DFT results

At the DFT (PBEsol) level, CoTeO (P4/nmm) shows an average volume per atom of 17.2 Å^3/atom. According to DFT (PBEsol), Al3Mo2Cu (P4/mmm, tetragonal) (-1% biaxial strain in the (001) plane) has an average volume per atom of 14.5 Å^3/atom. At the CHGNet 0.3.0 (machine-learned potential) level, ScCr2AlO6 (R3, rhombohedral) (+0.8% uniaxial strain along [0001]) shows an average volume per atom of 10.3 Å^3/atom. At the DFT-LDA level, hexagonal potassium bismuthide (P63/mmc, hexagonal) (at 2 GPa) shows an average volume per atom of 36.7 Å^3/atom. In experiments on K3Bi (P63/mmc) at ambient pressure, the volume is 45.17 Å³/atom (diffraction). At the HISS level, CaIrO3 (P6322) shows an average volume per atom of 13.4 Å^3/atom. In experiments on CaIrO3 (Cmcm), the volume is 11.29 Å³/atom (2 K, diffraction). According to PET-OMAD-S+D3(BJ) (machine-learned potential), carbon tetrafluoride (C2/c, monoclinic) has an average volume per atom of 14.8 Å^3/atom. When it is measured, the volume is 13.28 Å³/atom (diffraction). According to rev-vdW-DF2, xenon (P63/mmc, hexagonal) (at 6 GPa) has an average volume per atom of 38.5 Å^3/atom. According to DFT (r2SCAN), La2LuScGa4 (P4/mmm, tetragonal) has an average volume per atom of 23.1 Å^3/atom. According to HSE03, chalcopyrite BeCN2 (I-42d, tetragonal) has an average volume per atom of 6.0 Å^3/atom. According to PET-OMat-S (machine-learned potential), Co2AuSn4 (R-3m, rhombohedral) (at 10 GPa) has an average volume per atom of 18.3 Å^3/atom. According to PET-MAD-S 1.6 (machine-learned potential), Al7N5P2 (I-4m2) has an average volume per atom of 12.8 Å^3/atom. At the DFT (PBEsol) level, FeIn3 (P42/mnm) shows an average volume per atom of 20.4 Å^3/atom. According to r2SCAN+D3(BJ), C2N2S2Se (Pnma, orthorhombic) (at 1 GPa) has an average volume per atom of 18.0 Å^3/atom. In the lab, C2N2S2Se (Pnma) at ambient pressure shows a volume of 20.39 Å³/atom (diffraction). According to PET-MAD-S 1.6 (machine-learned potential), Ca2CdSn (Fm-3m, cubic) has an average volume per atom of 27.6 Å^3/atom. At the DFT (r2SCAN) level, ordered MoPdGe0.5Si0.5 (Pmc21, orthorhombic) shows an average volume per atom of 14.6 Å^3/atom. At the BEEF-vdW level, Rb2K2AuBr2Cl (P2/m) shows an average volume per atom of 41.1 Å^3/atom. At the DFT (r2SCAN) level, Nb4GaC2P (P-6m2, hexagonal) (at 3 GPa) shows an average volume per atom of 13.9 Å^3/atom. At the r2SCAN+rVV10 level, δ-NbNi3 shows an average volume per atom of 11.9 Å^3/atom. Experimentally, it has a volume of 12.44 Å³/atom (diffraction). According to DFT (PBEsol), PtTl2F6 (P-3m1, trigonal) (-3% uniaxial strain along [1-100]) has an average volume per atom of 16.0 Å^3/atom. At the DFT (PBEsol) level, La4FeCuCo2Ge8 (Cm, monoclinic) (-3% biaxial strain in the (001) plane) shows an average volume per atom of 18.3 Å^3/atom. According to r2SCAN+D3(BJ), ZrNbSn2S8 (Pm, monoclinic) has an average volume per atom of 22.6 Å^3/atom. At the DFT (PBEsol) level, ZrRhP (Pnma, orthorhombic) shows an average volume per atom of 15.0 Å^3/atom. At the DFT (r2SCAN) level, ordered Ge0.5Si2Sn0.5C2 (I-4, tetragonal) shows an average volume per atom of 13.1 Å^3/atom. According to DFT (r2SCAN), BaPdS2 (Cmcm) has an average volume per atom of 25.8 Å^3/atom.